Computed values

crystal; symmetry; system; experimental value; theory; result
PbMgS2; R-3m; -; -; HSE06 hybrid DFT; "a-axis lattice constant 3.925 Å; unit-cell edge length c 19.74 Å; crystallographic density D_x 5.591 g/cm^3; mean nearest-neighbour (NN) spacing 2.735 Å; min. internuclear distance 2.664 Å"
AgRhF5; C2/c; -; -; r2SCAN meta-GGA; "a-axis lattice constant 7.659 Å; lattice parameter b 7.726 Å; unit-cell edge length c 7.383 Å"
CdClI; P21/m; -; -; HSE06+D3; "a-axis lattice constant 6.894 Å; lattice parameter b 4.116 Å; unit-cell edge length c 6.954 Å; crystallographic density D_x 4.656 g/cm^3; mean nearest-neighbour (NN) spacing 2.742 Å; conventional unit cell angle β 96.63 °"
ordered In0.75Ga0.25Te; Cmmm; -; -; r2SCAN meta-GGA; "a-axis lattice constant 8.666 Å; lattice parameter b 12.36 Å; unit-cell edge length c 4.354 Å"
Mo2SeTe3; P2/m; As substituting for Se, 1 in 4; -; r2SCAN+rVV10; "a-axis lattice constant 6.036 Å; lattice parameter b 3.501 Å; unit-cell edge length c 13.75 Å; ⟨d_NN⟩ (dopant site, 3-fold coordination) 2.515 Å; relative change in volume per atom -0.917 %"
yttrium disilicide; P6/mmm; As substituting for Si, 4.17% As; -; r2SCAN meta-GGA; "a-axis lattice constant 4.091 Å; unit-cell edge length c 3.982 Å; ⟨d_NN⟩ (dopant site, 3-fold coordination) 2.508 Å; relative change in volume per atom 0.561 %"
α-tin monosulfide; -; -; a = 11.2, b = 3.987, c = 4.334 Å (diffraction, on the paper's own axes); r2SCAN meta-GGA; "a-axis lattice constant 11.39 Å; lattice parameter b 3.955 Å; unit-cell edge length c 4.558 Å"
GaAl2N3; P31m; -; -; r2SCAN meta-GGA; "a-axis lattice constant 5.424 Å; unit-cell edge length c 5.058 Å; crystallographic density D_x 4.271 g/cm^3; mean nearest-neighbour (NN) spacing 1.896 Å; min. internuclear distance 1.873 Å"
GaNi9Sc2; P4/mmm; Fe substituting for Ni (site 3 of 4), 1 in 36; -; r2SCAN meta-GGA; "a-axis lattice constant 3.668 Å; unit-cell edge length c 10.70 Å; ⟨d_NN⟩ (dopant site, 12-fold coordination) 2.613 Å; relative change in volume per atom 0.443 %"
AlGa5N5P; Cm; C substituting for N (site 4 of 5), 10% C; -; r2SCAN meta-GGA; "a-axis lattice constant 12.32 Å; lattice parameter b 3.203 Å; unit-cell edge length c 7.898 Å; ⟨d_NN⟩ (dopant site, 4-fold coordination) 1.968 Å; relative change in volume per atom 0.507 %"
Cu4AgTb; F-43m; -; a = 7.148 Å (AuBe5 type, powder, X-ray diffraction); DFT (PBEsol); a-axis lattice constant 7.025 Å
MnZn3Te4; P-42m; Ga substituting for Zn (site 2 of 2), 1 in 12; -; DFT (PBEsol); "a-axis lattice constant 6.115 Å; unit-cell edge length c 6.077 Å; ⟨d_NN⟩ (dopant site, 4-fold coordination) 2.710 Å; relative change in volume per atom 0.360 %"
ZrNa2Se3; C2/m; Mg substituting for Na (site 1 of 3), 1 in 12; -; r2SCAN meta-GGA; "a-axis lattice constant 6.959 Å; lattice parameter b 11.94 Å; unit-cell edge length c 7.134 Å; ⟨d_NN⟩ (dopant site, 6-fold coordination) 2.842 Å; relative change in volume per atom -2.088 %"
Ti5PtZn2; I4/mmm; -; -; DFT (PBEsol); "a-axis lattice constant 3.812 Å; unit-cell edge length c 16.76 Å; crystallographic density D_x 7.709 g/cm^3; mean nearest-neighbour (NN) spacing 2.695 Å; min. internuclear distance 2.695 Å"
Cd2HgZn2Te5; Cm; -; -; r2SCAN meta-GGA; "a-axis lattice constant 7.808 Å; lattice parameter b 4.509 Å; unit-cell edge length c 18.68 Å"
Al4Cu5Ni; Cm; -; -; r2SCAN meta-GGA; "a-axis lattice constant 11.69 Å; lattice parameter b 4.074 Å; unit-cell edge length c 6.496 Å"